DFT results

We ran PBEsol on Zn₄SnS₅ in I4/mmm, #139 and found that its E_f is -0.49 eV atom⁻¹. When Fe₃Ga₂Al in P4/mmm, #123 is calculated with PBEsol (remark: without LO-TO splitting), the maximum zone-center phonon frequency (no LO-TO splitting) is 326 cm-1. When Pb₂CdS₂Se in P3m1, #156 is calculated with N12, the orientationally averaged effective hole mass (harmonic average) is 0.495 m_e. We ran HSE06 on MoNiGa in Imma, #74 (remark: doubtful: it includes the strain energy of another functional's geometry) and found that its E_f is -0.20 eV atom⁻¹. We ran PET-OMat-S (machine-learned potential) on Lu₄Au₃Li in P4/mmm, #123 and found that its volume per atom is 22.3 Å³ per atom. When Ga₂AlN₃ in I-4m2, #119 (under 7.5 GPa pressure) is calculated with G0W0+BSE, the refractive index at λ = 589 nm from the Bethe–Salpeter equation is 2.241. We ran r²SCAN on KTlCu₄Nb₂S₈ in Pm, #6 ((100) plane strained biaxially by -1%) and found that its calculated lowest direct bandgap is 1.778 eV. We ran LDA on PbO₂ in Pnnm, #58 (under 3 GPa pressure) and found that its volume per atom is 13.4 Å³ per atom. As measured, PbO2 (P42/mnm) at ambient pressure has a volume of 13.87 Å³/atom (diffraction). When SnPb₄SeTe₄ in C2/m, #12 is calculated with PBEsol, the VRH shear modulus G is 28.22 GPa, the Young's modulus E in the Hill approximation is 70.48 GPa, the highest Γ-point phonon frequency of the simulation cell is 116.5 cm-1, the E_mix (ref. Pb₅SeTe₄ and Sn₅SeTe₄, both C2/m) is -0.686 meV atom⁻¹, the Poisson's ratio from the Hill-averaged bulk and shear moduli is 0.249 and the longitudinal wave speed c_L in a polycrystal is 3.247 km/s. When Pd₃Al in I4/mmm, #139 is calculated with LDA, the volume per atom is 14.0 Å³ per atom. When Sr₃CaTa₂O₉ in P-3m1, #164 is calculated with HSE06+BSE, the E_B of the lowest-lying direct exciton is 0.658 eV and the refractive index at λ = 589 nm from the Bethe–Salpeter equation is 2.133. When Sn2Sb3As3 in Fmm2 is calculated with HSE06, the volume per atom is 26.4 Å³ per atom.